First-principles data

Formula & Space group & System & measured & Functional & Result \\
\hline
KI3Cl2 & P21/m & - & - & r²SCAN & net magnetic moment 0.00 μB per atom \\
rhombohedral RbSiF$_5$ & R32 & - & - & r²SCAN & electronic permittivity 1.83; lowest optical vibration at Γ 68 cm⁻¹; highest vibration at Γ, with the longitudinal shift 934 cm⁻¹ \\
orthorhombic CeNa₂Se₃ & Cmmm, no. 65 & - & - & HSE & calculated least direct gap 1.68 eV \\
triclinic Li$_5$VSi$_2$O$_9$ & P1 & - & - & r²SCAN & calculated least direct gap 4.53 eV \\
Be7SiN6 & Pmn21 & - & - & GGA-PBEsol & net magnetic moment 0.00 μB per atom \\
Hg4ZrCl5 & Cmmm & wavelength: 633, thickness: 10 & - & r2SCAN+rVV10, for the best-conducting or the mean polarisation & energy of the lowest plasmon for the best-conducting or the mean polarisation 3.16 eV \\
RbKNa & P4/nmm & - & - & vdW-DF3-opt2 & formation energy 0.05 eV per atom \\
tetragonal LaRu$_4$Ir$_4$Ga$_8$ & I4/mmm & - & - & r²SCAN & net magnetic moment 0.00 μB per atom \\
LuPd2Si2 & I4/mmm & - & - & r2SCAN, from the optical spectrum & plasma energy of the free electrons 5.62 eV \\
monoclinic CaAl$_2$O$_4$ & P2$_1$/c & - & volume = 12.76 Å³/atom (diffraction) & r²SCAN & volume 12.5 Å³ per atom \\
orthorhombic RbHgCl$_2$ & Cmmm & - & - & r2SCAN+rVV10 & net magnetic moment 0.00 μB per atom \\
triclinic PdMo$_2$O$_7$ & P1 & - & - & an optimally tuned hybrid (PBE-based) & tuned share of exact exchange at short range 26.5 %; spread of the Wannier function that it's tuned on 2.18 Å² \\